Computed values

## GeSi11 in C2, neutral H interstitial, 36-atom cell
DFT-PBE results
largest shift of a host atom: 0.487 Å

## C1 Hf2 N7 Ti6 in I4/mmm
DFT (r2SCAN) results
density of states within about 0.4 eV of the Fermi level: 0.367 states/eV per atom

## A-type Y2O3 in P-3m1, (0001) surface, 17.7 Å film
DFT-PBE results
electron affinity: 2.1 eV
measured: Y2O3 (Ia-3): electron affinity 1.84 eV

## SrB6 in Pm-3m, (311) surface, 3.8 Å film
hybrid DFT (HSE06) results
theoretical band gap: 0.4 eV
measured: bulk SrB6 (cubic hexaboride (CaB6 type), Pm-3m): band gap 1.0 eV (20 K, ARPES)

## Al2 Ga3 In1 N6 in P31m
PBEsol0 results
remark: doubtful: it includes the strain energy of another functional's geometry
energy of mixing from GaAlN2 and GaInN2 in the P3m1 structure: -24.19 meV/atom

## (100) theta-Al2O3 surface in C2/m, 11.6 Å film
DFT (r2SCAN) results
ionization energy: 7.2 eV

## SiO2 in P6322, neutral O vacancy (site 1 of 2), 36-atom cell, O-rich
DFT (r2SCAN) results
remark: doubtful: it includes the strain energy of another functional's geometry
defect formation energy: 5.7 eV

## Al2 As2 Ga1 Sb1 in P3m1
PET-OMat-S+D3(BJ) (machine-learned potential) results
shear modulus (Hill average): 34.34 GPa
Young's modulus (Hill average): 87.01 GPa
elastic constant C11: 111.8 GPa
elastic constant C12: 38.46 GPa
elastic constant C13: 33.70 GPa
elastic constant C33: 124.8 GPa

## (11-20) ordered In0.5Al0.5P0.5Sb0.5 surface in R3m, 4.3 Å film
DFT (r2SCAN) results
mean distance to the nearest neighbour: 2.433 Å
distance between the film's outermost nuclei: 2.894 Å
shortest distance between two atoms: 2.314 Å

## MgZnSe2 in P3m1, As substituting for Se (next to 1 Mg and 3 Zn), 1 in 18
DFT (r2SCAN) results
net spin moment of the cell: 1 μB
largest spin moment on one atom: 0.200 μB

## (11-20) Be1 S2 Se1 Zn2 surface in P3m1, 7.5 Å film
PW91 results
electron affinity: 3.3 eV

## (10-10) ordered Mg0.5Zn0.5O surface in R-3m, 4.3 Å film
DFT-PBEsol results
surface energy: 2.0 J/m2

## (100) Ga1 Sb1 surface in I-4m2, 8.3 Å film
DFT (r2SCAN) results
density of states within about 0.2 eV of the Fermi level: 0.356 states/eV per atom

## Sn3SiGe4 in P3m1
DFT-PBE results
theoretical gap between filled and empty levels: 0.000 eV

## Mg2CdZn3O6 in P31m
r2SCAN+D3(BJ)-ATM results
bulk modulus: 135 GPa

## ordered Sn0.5Si0.5O2 in Cmmm, neutral silicon vacancy (V_Si), under +0.8% of biaxial strain in the (001) plane ({001} on the underlying tetragonal axes), 24-atom cell, from the pure elements
PBE+D3(BJ) results
remark: doubtful: it includes the strain energy of another functional's geometry
defect formation energy: 13.3 eV